crystal, symmetry, case, theory, remark, result, experiment
half-Heusler MgAuSn, F-43m, -, TPSS, -, density of states N(E) averaged over approximately EF ± 0.2 eV 0.342 states/eV per atom; average Fermi velocity 10.10 10⁵ m/s, -
NaNCO, "R3m, no. 160", +2% biaxial strain in the (11-20) plane, HSE06@PBE, -, theoretical minimum direct band gap 6.020 eV, -
MoRuCo2, P4/mmm, -, DFT (PBEsol), -, "crystal density 10.85 g/cm^3; average nearest-neighbor distance 2.564 angstrom; lattice parameter along the a axis 3.626 angstrom; c-axis length 3.668 angstrom; ⟨dNN⟩ (Mo site, 12-fold coordination) 2.574 angstrom", -
V2AlC MAX phase, -, at 6 GPa, DFT (PBEsol), -, lattice parameter along the a axis 2.849 angstrom; c-axis length 12.90 angstrom; crystal density 5.160 g/cm^3; average nearest-neighbor distance 2.158 angstrom; shortest V–neighbor distance in the first coordination shell 1.985 angstrom; largest V–ligand distance in the first coordination shell 1.985 angstrom, "V2AlC (MAX phase, P63/mmc) at ambient pressure: a = 2.91, c = 13.19 Å; V2AlC (P63/mmc) at ambient pressure: density = 4.81 g/cm³ (polycrystal)"
PbBe2P2, "P-3m1, no. 164", -, PET-MAD-S 1.6 (machine-learned potential), without LO-TO splitting, ω_max(Γ) 485 cm-1, -
GaBP2, P3m1, -, DFT (PBEsol), -, theoretical minimum direct band gap 0.996 eV, -
Nowotny–Juza LiZnAs, -, -2% biaxial strain in the (001) plane, PET-OMat-S+D3(BJ) (machine-learned potential), -, total energy per atom referenced to zero strain 5.361 meV per atom; direction-averaged in-plane stress σip (positive for tension) -2.705 GPa, -
cubic Na2S, -, -, PET-OMat-S (machine-learned potential), -, volume 24 Å³ per atom, volume = 23.39 Å³/atom (diffraction)
Bi2O2Se, "I4/mmm, no. 139", -, PW91, -, hole effective mass mh* harmonically averaged over directions 0.490 m0, "hole mass = 2.41 m_e (single crystal, longitudinal, ARPES)"
ScInAl2N4, P4mm, -, DFT (PBEsol), -, heat of formation -1.0 eV atom⁻¹, -
AlNbRu2, "P4/mmm, no. 123", -, MACE-MPA-0 (machine-learned potential), -, heat of formation -0.6 eV atom⁻¹, -
hexagonal Li3P, "P63/mmc, no. 194", +1% biaxial strain in the (11-20) plane, PBEsol on HSE06 bands + spin-orbit coupling, -, "300 K electron mobility averaged over x, y and z 228.5 cm2/V·s; average electron mobility μe parallel to the strain plane at room temperature 236.8 cm2/V·s; electron mobility perpendicular to the strained plane at room temperature 211.8 cm2/V·s; direction-averaged hole drift mobility at room temperature 49.96 cm2/V·s; in-plane averaged hole mobility μh (strained plane, T = 300 K) 31.71 cm2/V·s; μp normal to the strained plane at room temperature 86.47 cm2/V·s", -
O3-type NaCoO2, -, +1% biaxial strain in the (0001) plane, DFT (PBE), doubtful, hole effective mass mh* harmonically averaged over directions 3.695 m0, -
MoCu, P4/nmm, -, DFT (PBE), -, theoretical bandgap energy 0.0 eV, -
ordered Mg0.75Zn0.25O, "P4/mmm, no. 123", -, r2SCAN meta-GGA, -, theoretical minimum direct band gap 4.391 eV, -
ScAlN2, R-3m, -1.6% biaxial strain in the (0001) plane, DFT-LDA, -, volume 9 Å³ per atom, -
Lu, P63/mmc, -, DFT (PBEsol), without LO-TO splitting, ω_max(Γ) 127 cm-1, -
zinc-blende ZnO, -, -, GW (G₀W₀@PBE), -, theoretical bandgap energy 1.8 eV, band gap = 3.27 eV (zinc blende)
TiMo3, "Cmmm, no. 65", -, DFT (PBEsol), -, theoretical bandgap energy 0.0 eV, -
B1 CsH, -, -, PET-OMAD-S (machine-learned potential), without LO-TO splitting, ω_max(Γ) 388 cm-1, -
wurtzite AlN, "P63mc, no. 186", at 3 GPa, DFT (PBEsol), -, volume 10 Å³ per atom, AlN (P63mc) at ambient pressure: volume = 10.43 Å³/atom (diffraction)
NaIn, Fd-3m, "+2.4% biaxial strain in the (001) plane, other dimensions held", DFT (PBEsol), -, average nearest-neighbor distance 3.217 angstrom; shortest In–neighbor distance in the first coordination shell 3.217 angstrom; largest In–ligand distance in the first coordination shell 3.217 angstrom, -
fluorite-type AuGa2, -, -, r2SCAN meta-GGA, -, density of states N(E) averaged over approximately EF ± 0.2 eV 0.292 states/eV per atom; average Fermi velocity 11.62 10⁵ m/s, -
IrCuIn2, "P4/mmm, no. 123", -, r2SCAN+SOC, -, density of states N(E) averaged over approximately EF ± 0.2 eV 0.507 states/eV per atom; average Fermi velocity 4.347 10⁵ m/s, -
AlInN2, R-3m, -, revPBE, -, theoretical bandgap energy 1.6 eV, "Al0.5In0.5N (alloy, wurtzite, P63mc): optical gap = 2.56 eV (film, sputtered on sapphire, degenerate n-type 10^20-10^21 cm-3, Burstein-Moss shifted)"
Nb2MoCN2, "P3m1, no. 156", -, DFT (PBEsol), -, bulk modulus K 344 GPa, -
SrSe, Fm-3m, on the lattice of CaSe, WC, -, electron band mass 0.31 m0, -
c-BN, -, -1.5% uniaxial strain along [110], PBEsol+D3(BJ), -, theoretical bandgap energy 4.2 eV, "unstrained BN (cubic, F-43m): band gap = 6.4 eV"
hexagonal La2O3, "P-3m1, no. 164", "-3.6% uniaxial strain along [0001], other dimensions held", PET-MAD-S 1.6 (machine-learned potential), -, total energy per atom referenced to zero strain 8.083 meV per atom; uniaxial stress (tension positive) -4.750 GPa, -
ordered ScZn0.5Cd0.5, "Fm-3m, no. 225", -, DFT (PBEsol), -, isotropic aggregate VP 4.854 km/s; aggregate shear-wave velocity VS 2.658 km/s; elastic Debye temperature θD 326.9 K, -
ordered Sc0.5In0.5N, "P3m1, no. 156", -, r2SCAN meta-GGA, -, hole effective mass mh* harmonically averaged over directions 0.560 m0, -
Sc2InAlN4, "Cmmm, no. 65", -, PET-OMat-S (machine-learned potential), -, arithmetic mean of the Voigt and Reuss shear moduli 131.7 GPa; polycrystalline Young's modulus (Hill) 321.8 GPa; Poisson's ratio from the Hill-averaged bulk and shear moduli 0.222; isotropic aggregate VP 8.300 km/s; aggregate shear-wave velocity VS 4.963 km/s; elastic Debye temperature θD 731.5 K, -